{"formula": "Fe₅GeB₂", "sg": "I4/mcm", "case": "transition: Curie", "xc": "r²SCAN linear response", "mean-field Curie temperature from linear-response theory [K]": 2120, "Weiss constant θ from linear-response Jij [K]": 2044, "width of the magnon spectrum calculated by linear response [meV]": 959}
{"formula": "MnLiK₂H₆", "sg": "P3̄m1", "xc": "DFT-r2SCAN", "ρ [g/cm³]": 1.80, "energy above the convex hull of competing phases [meV atom⁻¹]": -22, "cohesive energy [eV/atom]": 2.34}
{"formula": "Th2SiN2", "sg": "I4/mmm", "xc": "DFT-r2SCAN", "volume [Å³ per atom]": 21.1}
{"formula": "CoPr₂C", "sg": "Immm", "xc": "r²SCAN+DMFT at 600 K with a fixed double counting, paramagnetic", "remark": "4f levels left out; 4f moments left out", "DMFT-calculated electronic gap of the paramagnet [eV]": 0.0, "DFT+DMFT mass enhancement factor": 1.19, "Sommerfeld coefficient γ per formula unit from DMFT [mJ/(mol K²)]": 12.5, "DMFT instantaneous local magnetic moment [μ_B]": 1.468, "long-time local moment from DMFT [μ_B]": 0.26}
{"formula": "Cu3AsSe2S2", "sg": "C2", "xc": "r²SCANh", "volume [Å³ per atom]": 19.6}
{"formula": "Cd₂Ge₂Sb₃N", "sg": "C2", "case": "(101̄) slab", "xc": "DFT-r2SCAN", "ionization potential (IP) [eV]": 4.43}
{"formula": "Sn₂PdNi", "sg": "P3̄m1", "xc": "DFT-r2SCAN", "E_form [eV/atom]": -0.34}
{"formula": "Ag₅Se₃", "sg": "P1̄", "xc": "DFT-r2SCAN", "incompressibility [GPa]": 53}
{"formula": "ordered MgTe₀.₇₅Se₀.₂₅", "sg": "Pmn2₁", "xc": "DFT-r2SCAN", "net spin moment [μB/atom]": 0.00}
{"formula": "NbLiO₂", "sg": "P6₃/mmc", "xc": "r²SCAN+rVV10", "E_form [eV/atom]": -2.65}
{"formula": "AlGaTm", "sg": "P6̄2m", "case": "spin polarisation off", "xc": "DFT-r2SCAN", "shear modulus [GPa]": 48, "E-modulus [GPa]": 121}
{"formula": "rock-salt LaSb", "xc": "HSE06 with spin-orbit coupling", "HSE06 band gap reduction due to spin-orbit coupling [eV]": 0.00, "Eg (HSE06, no SOC) [eV]": 0.00}
{"formula": "TeBr", "sg": "C2/m", "xc": "optB86b-vdW", "chain–chain binding energy E_bind [meV/Å]": 294, "energy of the isolated chain relative to the most stable bulk phase [meV/Å]": 308}
{"formula": "zinc-blende ZnSe", "xc": "r²SCAN+rVV10", "computed energy band gap [eV]": 1.88, "measured": "band gap 2.6 eV (0 K)"}
{"formula": "AgTi3Se6", "sg": "R-3", "xc": "DFT-PBEsol", "incompressibility [GPa]": 50}
{"formula": "Hf₇CeO₁₆", "sg": "P1", "xc": "DFT-r2SCAN", "shear modulus [GPa]": 104.8, "E-modulus [GPa]": 270}
{"formula": "LiIr2O6", "sg": "P321", "xc": "DFT-r2SCAN", "ρ [g/cm³]": 9.30, "energy above the convex hull of competing phases [meV atom⁻¹]": 36, "cohesive energy [eV/atom]": 4.66, "total DOS at the Fermi energy [per eV per atom]": 0.59}
{"formula": "VCdO₃", "sg": "Pnma", "case": "(111) slab", "xc": "DFT-r2SCAN", "γ_surf [J/m^2]": 0.82}
{"formula": "Ga₂Cd₃Se₆", "sg": "R3", "xc": "DFT-r2SCAN", "net spin moment [μB/atom]": 0.00}
{"formula": "FeCoSi", "sg": "Pnma", "xc": "DFT-r2SCAN", "volume [Å³ per atom]": 11.4}
{"formula": "zinc-blende GaAs", "sg": "F-43m", "xc": "the RPA on a second structure type (on r²SCAN's orbitals)", "RPA relative energy of the rock-salt structure [meV atom⁻¹]": 403}
{"formula": "AgNi3O2F6", "sg": "P2/m", "xc": "r²SCAN+U", "ρ [g/cm³]": 5.19, "energy above the convex hull of competing phases [meV atom⁻¹]": 146, "total DOS at the Fermi energy [per eV per atom]": 0.29}
{"formula": "Th3P4-type Nd₃S₄", "xc": "DFT-r2SCAN", "remark": "4f levels left out", "computed energy band gap [eV]": 0.00}
{"formula": "PrLiSb", "sg": "P4/nmm", "case": "(111) slab", "xc": "DFT-r2SCAN", "γ_surf [J/m^2]": 0.74}
{"formula": "MnMg₆O₈", "sg": "Fm3̄m", "xc": "DFT-HSE06", "net spin moment [μB/atom]": 0.00}
{"formula": "Ga₆Fe₆Nd", "sg": "Immm", "xc": "PBEsol+DMFT at 600 K with a fixed double counting, paramagnetic", "remark": "4f levels left out; 4f moments left out", "DMFT-calculated electronic gap of the paramagnet [eV]": 0.0, "largest equal-time local moment along one axis in DMFT [μ_B]": 2.31, "largest screened local moment along one axis from paramagnetic DMFT [μ_B]": 1.74}
{"formula": "VAl₂Te₄", "sg": "P3̄m1", "xc": "r²SCAN+rVV10", "ρ [g/cm³]": 4.88, "energy above the convex hull of competing phases [meV atom⁻¹]": 1, "cohesive energy [eV/atom]": 3.76}
{"formula": "PbLi₂F₆", "sg": "P3̄1m", "xc": "derived from the RPA on formation and cohesion (on r²SCAN's orbitals)", "E_form(RPA) normalised by the number of F atoms [eV]": -3.79}
{"formula": "Zr₂Ge", "sg": "I4/mcm", "xc": "the RPA on the bulk modulus (on r²SCAN's orbitals)", "RPA bulk modulus [GPa]": 130}
{"formula": "Ru2O5", "sg": "C2/c", "case": "double counting: following, kelvin: 600", "xc": "r²SCAN+DMFT at 600 K, paramagnetic", "DMFT-calculated electronic gap of the paramagnet [eV]": 0.0, "DFT+DMFT mass enhancement factor": 1.29}
{"formula": "ordered MgSnAs₀.₅P₁.₅", "sg": "C2", "xc": "r²SCAN+rVV10", "shear modulus [GPa]": 28, "E-modulus [GPa]": 73}
{"formula": "MgSrP₂O₇", "sg": "P2₁/c", "xc": "DFT-r2SCAN", "volume [Å³ per atom]": 12.8, "measured": "volume 12.72 Å³/atom (293 K, diffraction)"}